## MnTaC2 [Amm2]
PBE results
calculated band gap: 0.00 eV

## Ba2TiSnO6 [P4/mmm], under biaxial strain of -0.75% in the (001) plane
PBEsol results
strain energy per atom: 1.785 meV atom⁻¹
direction-averaged in-plane stress σ_ip (positive for tension): -2.620 GPa

## SnO [Cmc21]
PBE+D3(BJ) results
lattice parameter along the a axis: 4.585 Å
lattice parameter b: 5.146 Å
lattice parameter c: 11.87 Å
mass density: 6.388 g cm⁻³
mean nearest-neighbour distance: 2.168 Å
d_min(O–first shell): 2.167 Å
lab value: a = 5, b = 5.72, c = 11.12 Å (diffraction, on the paper's own axes); SnO (tetragonal, P4/nmm): density = 6.446 g/cm³ (273 K)

## InB7N8 [Cmm2], at 8 GPa
LDA results
volume: 8.3 Å³ per atom

## PbSi7C8 [P3m1], same cell size and shape as GeSi7C8
PBE results
remark: doubtful: the gap is so narrow that the bands may be crossed or inverted
calculated lowest direct band-gap energy E_dir: 0.999 eV

## MoW3Se8, two-dimensional crystal
HSEsol results
calculated lowest direct band-gap energy E_dir: 2.089 eV

## EuGe2-type calcium disilicide, under biaxial strain of -2.25% in the (11-20) plane
PBEsol results
(11-20) out-of-plane strain: 1.721 %

## Hg4SSe3 [P3m1], same cell size and shape as Cd4SSe3
r²SCANh results
remark: doubtful: the k-mesh, or the interpolation on it, may be too coarse
calculated lowest direct band-gap energy E_dir: 0.253 eV

## HfSnO2Se2 [Cmmm], 16 GPa
PBE results
calculated band gap: 0.00 eV

## L12 YAl3 [Pm-3m]
PET-MAD-S 1.6 (machine-learned potential) results
arithmetic mean of the Voigt and Reuss shear moduli: 59.30 GPa
aggregate Young's modulus Y (VRH): 138.5 GPa
single-crystal elastic constant C11: 138.6 GPa
single-crystal elastic constant C12: 34.96 GPa
single-crystal elastic constant C44: 64.91 GPa
Hill-averaged Poisson ratio: 0.168

## RhNiAl2 [P4/mmm], +1.2% uniaxial strain along [001]
MACE-MPA-0 (machine-learned potential) results
strain energy per atom: 0.922 meV atom⁻¹
uniaxial normal stress (compression negative): 1.884 GPa

## Ga2BAs3 [P3m1], under biaxial strain of +2% in the (0001) plane
PBEsol results
strain energy per atom: 8.435 meV atom⁻¹
direction-averaged in-plane stress σ_ip (positive for tension): 3.306 GPa

## PZT 50/50 [P4mm]
PBEsol results
static dielectric constant ε_0: 132.3
lab value: PbZr0.5Ti0.5O3 (tetragonal perovskite, mainly c-axis oriented, slight rhombohedral content, P4mm): static permittivity = 250 (film, along c, 300 K, LCR meter)

## Si2GeO6 [C2]
PBEsol results
average electron effective mass: 0.52 m₀

## layered LiTiO2 [R-3m]
PET-OMAD-S (machine-learned potential) results
volume: 8.9 Å³ per atom

## NbRuSb half-Heusler
LDA+SOC results
arithmetic mean of the Voigt and Reuss shear moduli: 72.34 GPa
aggregate Young's modulus Y (VRH): 193.0 GPa
single-crystal elastic constant C11: 291.6 GPa
single-crystal elastic constant C12: 145.3 GPa
single-crystal elastic constant C44: 71.78 GPa
Hill-averaged Poisson ratio: 0.334